{"compound": "AgAl₂Sr", "space_group": "No. 123", "method": "PBE+D3(BJ)", "remark": "doubtful", "mean Fermi velocity [10⁵ m/s]": 7.591}
{"compound": "Co₃FeMnPd₃", "space_group": "No. 99", "system": "-0.8% biaxial strain in the (001) plane", "method": "DFT (PBE)", "density of states within about 0.2 eV of the Fermi level [states/eV per atom]": 0.957, "spin polarisation near the Fermi level [%]": -62.87, "largest spin moment on one atom [μB]": 3.686, "energy relative to the unstrained cell [meV/atom]": 0.675, "mean in-plane stress, positive in tension [GPa]": -0.825}
{"compound": "ordered Rb₀.₅K₀.₅MgF₃", "space_group": "No. 123", "method": "HSE06@PBE", "calculated band gap [eV]": 9.51}
{"compound": "ClCsGeI₂", "space_group": "No. 25", "method": "PET-MAD-S 1.6 (machine-learned potential)", "remark": "without LO-TO splitting", "highest zone-center phonon [cm⁻¹]": 276}
{"compound": "CaO₆PbTi₂", "space_group": "No. 107", "method": "DFT (PBE)", "lowest optical phonon at the zone centre (negative if imaginary) [cm⁻¹]": -51.42, "mean electronic relative permittivity": 5.541, "long-wavelength refractive index (mean over directions)": 2.354, "birefringence (extraordinary less ordinary index)": -0.114}
{"compound": "BaHfO₆SnTi", "space_group": "No. 216", "method": "MACE-MPA-0 (machine-learned potential)", "remark": "without LO-TO splitting", "highest zone-center phonon [cm⁻¹]": 765}
{"compound": "ordered Sn₀.₂₅Ge₀.₂₅Si₀.₅O₂", "space_group": "No. 143", "system": "at 6 GPa", "method": "DFT (r2SCAN)", "remark": "doubtful", "hole mass (harmonic mean over directions) [m_e]": 1.204}
{"compound": "ordered Si₀.₅Ge₀.₅", "space_group": "No. 51", "method": "hybrid DFT (HSE06)", "calculated smallest direct gap [eV]": 1.003}
{"compound": "ordered WS₁.₅Se₀.₅", "system": "free-standing 2D crystal", "method": "hybrid DFT (HSE06)", "remark": "doubtful", "electron affinity [eV]": 3.88}
{"compound": "Mo2SSe3", "system": "sheet", "method": "DFT (PBE)", "mean distance to the nearest neighbour [Å]": 2.477, "height between the outermost atoms [Å]": 3.395, "lattice constant a [Å]": 3.285, "lattice constant b [Å]": 5.686, "mean distance from the Mo site to its 6 nearest neighbours [Å]": 2.510}
{"compound": "Co3NiCu", "space_group": "R3m", "system": "+0.8% uniaxial strain along [0001]", "method": "SevenNet-0 (machine-learned potential)", "energy relative to the unstrained cell [meV/atom]": 0.472, "uniaxial stress, positive in tension [GPa]": 1.707}
{"compound": "Sb2O2BrI", "space_group": "P4mm", "method": "PBE+D3", "calculated band gap [eV]": 1.26}
{"compound": "C₅GeSi₄Sn₂", "space_group": "No. 156", "system": "-1.5% biaxial strain in the (0001) plane", "method": "DFT (PBE)", "remark": "doubtful", "density of states within about 0.4 eV of the Fermi level [states/eV per atom]": 0.155}
{"compound": "willemite-II N₄Si₃", "space_group": "No. 220", "system": "+1% biaxial strain in the (001) plane", "method": "r²SCAN+rVV10", "remark": "doubtful", "hole mass (harmonic mean over directions) [m_e]": 1.326}
{"compound": "Li4PbSe2I2", "space_group": "P4/mmm", "method": "PET-MAD-S 1.6 (machine-learned potential)", "lowest optical phonon at the zone centre (negative if imaginary) [cm⁻¹]": 24.46}
{"compound": "Al₃Cu₂", "space_group": "No. 164", "system": "+1.6% biaxial strain in the (0001) plane, other dimensions held", "method": "DFT (PBE)", "mean distance to the nearest neighbour [Å]": 2.489, "shortest distance from Cu to its first shell of neighbours [Å]": 2.472, "longest distance from Cu to its first shell of neighbours [Å]": 2.909}
{"compound": "WC-type NV", "system": "at 9 GPa", "method": "DFT (PBE)", "density of states at the Fermi level [states/eV per atom]": 0.133}
{"compound": "Ba2PbZr3O9", "space_group": "P4/mmm", "method": "DFT (LDA)", "remark": "doubtful", "hole mass (harmonic mean over directions) [m_e]": 1.652}
{"compound": "GaAl2N3", "space_group": "P3m1", "system": "+1% biaxial strain in the (0001) plane, other dimensions held", "measured": "GaAl2N3 (alloy, P63mc): band gap 4.87 eV (film, optical transmittance and reflectance)", "method": "HSE06@PBE", "calculated smallest direct gap [eV]": 3.962}
{"compound": "ordered Sn₀.₂Si₀.₈C", "space_group": "No. 119", "method": "GFN1-xTB (tight binding)", "remark": "without LO-TO splitting", "highest zone-center phonon [cm⁻¹]": 791}
{"compound": "SbVC2", "space_group": "P63mc", "method": "DFT (LDA)", "volume [Å³ per atom]": 13.5}
{"compound": "CoF₁₁NaZr₂", "space_group": "No. 12", "system": "-2% uniaxial strain along [010]", "measured": "unstrained CoF11NaZr2 (C2/m): volume 13.98 Å³/atom (293 K, diffraction)", "method": "DFT (PBEsol)", "volume [Å³ per atom]": 14.0}
{"compound": "zinc-blende ILi", "measured": "ILi (Fm-3m): highest zone-centre phonon 144 cm⁻¹ (film, far-infrared transmission)", "method": "DFT (PBEsol)", "remark": "without LO-TO splitting", "highest zone-center phonon [cm⁻¹]": 270}
{"compound": "AsCrNi", "space_group": "No. 189", "system": "-2.4% biaxial strain in the (0001) plane", "measured": "unstrained AsCrNi (P-62m): volume 13.09 Å³/atom (diffraction)", "method": "MACE-MPA-0 (machine-learned potential)", "volume [Å³ per atom]": 13.1}
{"compound": "cubic perovskite CaMoO₃", "method": "PBEsol+U", "remark": "doubtful", "density of states within about 0.2 eV of the Fermi level [states/eV per atom]": 0.346}
{"compound": "ordered NiSi₀.₂₅Ge₀.₇₅", "space_group": "No. 6", "system": "-2.25% biaxial strain in the (010) plane, other dimensions held", "method": "DFT (PBEsol)", "mean distance to the nearest neighbour [Å]": 2.283, "shortest distance from Si to its first shell of neighbours [Å]": 2.238, "longest distance from Si to its first shell of neighbours [Å]": 2.395}
{"compound": "N₂OSiTi", "space_group": "No. 9", "method": "DFT (PBEsol)", "volume [Å³ per atom]": 14.1}
{"compound": "GaInO₃", "space_group": "No. 161", "system": "-0.8% biaxial strain in the (0001) plane", "method": "DFT (PBEsol)", "lowest optical phonon at the zone centre (negative if imaginary) [cm⁻¹]": 134.7}
{"compound": "ordered MgIn₀.₅Al₁.₅O₄", "space_group": "No. 8", "method": "DFT (PBEsol)", "mean distance from the Mg site to its 4 nearest neighbours [Å]": 1.945}
{"compound": "BiSb3Te6", "space_group": "R-3m", "method": "r²SCAN+D4", "remark": "doubtful: it includes the strain energy of another functional's geometry", "formation energy [eV per atom]": -0.16}
{"compound": "ordered Hg₀.₅Zn₀.₅S₀.₅Se₀.₅", "space_group": "No. 160", "system": "at 2 GPa", "method": "DFT (PBE)", "change in volume [%]": -3.539}
{"compound": "ordered PbHgS₁.₇₅Se₀.₂₅", "space_group": "No. 8", "method": "PET-OMat-S (machine-learned potential)", "remark": "without LO-TO splitting", "highest zone-center phonon [cm⁻¹]": 257}